B2 caesium bromide | DFT-PBE | volume per atom 42 Å³ per atom
layered hexagonal aluminium nitride, under 10 GPa pressure | revPBE | volume per atom 10 Å³ per atom [observed: AlN (P63mc) at ambient pressure: volume = 10.43 Å³/atom (diffraction)]